Crystal & Space group & System & experimental value & Method & Result \\
\hline
GeSeSnTe & R3m & - & - & rVV10 & bulk modulus B0 35 GPa \\
Mg3P4Pd3 & P-43m & - & - & MACE-MPA-0 (machine-learned potential) & bulk modulus B0 87 GPa \\
15R-CSi & - & +2.25% shear strain between [11-20] and [1-100] & CSi (6H, P63mc): hole mass = 1 m_e (p-type, Hall measurements) & AK13 & reciprocal of the direction-averaged inverse hole effective mass 0.727 m_0 \\
Mn2N & P63/mmc & - & - & revTPSS & calculated Eg 0.00 eV \\
P2ScTa & P4/mmm & - & - & HSE06 hybrid DFT & calculated Eg 0.00 eV \\
AsBaFZn & P4/nmm & - & a = 4.235, c = 9.543 Å (powder XRD) & r2SCAN meta-GGA & density ρ 5.753 g cm⁻³; mean NN distance 2.607 angstrom; a-axis lattice constant 4.232 angstrom; unit cell dimension c 9.559 angstrom; Zn-site bond length averaged over the 8 nearest neighbours 2.788 angstrom \\
Li2MnCl4 & I-42m & spins parallel & - & MS0 & volume 23.6 A^3/atom \\
Cu2VSeS3 & Cm & - & - & r²SCAN+D3(BJ) & a-axis lattice constant 7.560 angstrom; b 7.702 angstrom; unit cell dimension c 5.010 angstrom; density ρ 4.023 g cm⁻³; mean NN distance 2.209 angstrom; conventional unit-cell parameter β 92.05 ° \\